Calculations on NiAg3 in C2/m with EAM (force field) yield a highest zone-center phonon frequency of the computed cell of 214.5 1/cm.

With PET-OMat-S (machine-learned potential), we obtain for Ag1 Pt1 Sb2 Yb2 in P-4m2 a highest zone-center phonon frequency of the computed cell of 156.4 1/cm and an energy relative to the composition-weighted average of YbPtSb and YbAgSb in their F-43m forms of -1.279 meV atom⁻¹.

Calculations on Ca1 Se4 Sr3 in Cmmm with HSE06 yield a highest zone-center phonon frequency of the computed cell of 199.6 1/cm.

Calculations on Cl2 F2 K1 Rb1 in Cmcm with r²SCAN+D4 yield a highest zone-center phonon frequency of the computed cell of 433.8 1/cm and an energy relative to the composition-weighted average of RbClF and KClF in their I4/mmm forms of 6.563 meV atom⁻¹.

Calculations on Cs1 K1 Pt3 Se4 in Fmm2 with rev-vdW-DF2 (remark: doubtful: it relaxed to a cell whose proportions differ from the given one's by over 8%) yield a highest zone-center phonon frequency of the computed cell of 228.2 1/cm and an energy relative to the composition-weighted average of K2Pt3Se4 and Cs2Pt3Se4 in their Fmmm forms of 8.159 meV atom⁻¹.

With PBEsol, we obtain for Bi2SO6 in Ccce a highest zone-center phonon frequency of the computed cell of 1096 1/cm.

Calculations on rock-salt MgSe in Fm-3m with LDA yield a highest zone-center phonon frequency of the computed cell of 334.0 1/cm.

Calculations on Ge1 Hf1 Mn1 in P-62m with PET-OMat-S (machine-learned potential) yield a highest zone-center phonon frequency of the computed cell of 289.5 1/cm.

With PBEsol, we obtain for Br7 Cl1 Sr4 in P-43m a highest zone-center phonon frequency of the computed cell of 144.0 1/cm and an energy relative to the composition-weighted average of SrCl2 and SrBr2 in their Fm-3m forms of 6.098 meV atom⁻¹.

Calculations on Au1 Cs1 Mg1 S1 Se1 in C2/m with r²SCAN yield a highest zone-center phonon frequency of the computed cell of 357.6 1/cm and an energy relative to the composition-weighted average of CsMgAuS2 and CsMgAuSe2 in their Cmme forms of 2.460 meV atom⁻¹.

With PBEsol, we obtain for Ag4 Ge2 S5 Te1 in Cm a highest zone-center phonon frequency of the computed cell of 400.0 1/cm and an energy relative to the composition-weighted average of Ag2GeS3 and Ag2GeTe3 in their Cmc21 forms of 13.03 meV atom⁻¹.

With rVV10, we obtain for Ge1 Se2 Sn1 in Cm a highest zone-center phonon frequency of the computed cell of 219.8 1/cm and an energy relative to the composition-weighted average of GeSe and SnSe in their I4/m forms of 6.176 meV atom⁻¹.

With r²SCAN, we obtain for Ba1 Bi2 Cs2 Sr1 in P-4m2 a highest zone-center phonon frequency of the computed cell of 122.7 1/cm and an energy relative to the composition-weighted average of CsSrBi and CsBaBi in their P4/nmm forms of 8.076 meV atom⁻¹.

Calculations on Nb2 Ti1 in P63/mmc with PET-OMat-S (machine-learned potential) yield a highest zone-center phonon frequency of the computed cell of 249.8 1/cm.

Calculations on CuCrO2 in Cmcm (at 1.5 GPa) with r²SCAN yield a highest zone-center phonon frequency of the computed cell of 749.9 1/cm and a largest local magnetic moment (spin contribution) of 2.546 μB. In the lab, CuCrO2 (R-3m) at ambient pressure shows an ordered moment of 2.8 μB (single crystal, for Cr, 5 K, neutron diffraction).

With SevenNet-l3i5 (machine-learned potential), we obtain for Co1 Rh3 Si8 in P422 a highest zone-center phonon frequency of the computed cell of 357.9 1/cm and an energy relative to the composition-weighted average of CoSi2 and RhSi2 in their I4/mcm forms of 13.89 meV atom⁻¹.

Calculations on AgMnInTe3 in P1 (+3% biaxial strain in the (100) plane) with PBEsol yield a highest zone-center phonon frequency of the computed cell of 195.8 1/cm, a largest local magnetic moment (spin contribution) of 4.173 μB, an elastic strain energy of 8.515 meV atom⁻¹ and an average in-plane stress (tensile positive) of 1.441 GPa.

Calculations on As3 P1 in P-1 with r²SCAN+D3(BJ) yield a highest zone-center phonon frequency of the computed cell of 355.0 1/cm and a mixing energy relative to P and As in the Cmce structure of 22.77 meV atom⁻¹.

With MACE-MPA-0+D3(BJ) (machine-learned potential), we obtain for Cu4 O1 Se1 in P-43m a highest zone-center phonon frequency of the computed cell of 547.8 1/cm.

Calculations on In1 S1 in C2/m with PET-OMAD-S+D3(BJ) (machine-learned potential) yield a highest zone-center phonon frequency of the computed cell of 314.7 1/cm.

Calculations on Mg2CdZnTeSe3 in Pmm2 with r²SCAN yield a highest zone-center phonon frequency of the computed cell of 293.3 1/cm and an energy relative to the composition-weighted average of Mg2CdZnTe4 and Mg2CdZnSe4 in their Pmm2 forms of 6.975 meV atom⁻¹.

With LDA, we obtain for Al2 As2 Ga1 In1 Sb2 in P2 a highest zone-center phonon frequency of the computed cell of 341.7 1/cm.

Calculations on Cl1 I2 Sc1 in Cm with PET-OMat-S+D3(BJ) (machine-learned potential) yield a highest zone-center phonon frequency of the computed cell of 420.5 1/cm.

Calculations on Ag2 In1 La1 Zn1 in Cmcm with PET-OMAD-S (machine-learned potential) (remark: doubtful: it relaxed to a cell whose proportions differ from the given one's by over 8%) yield a highest zone-center phonon frequency of the computed cell of 214.3 1/cm and an energy relative to the composition-weighted average of LaAg2Zn2 and LaAg2In2 in their I4/mmm forms of -7.334 meV atom⁻¹.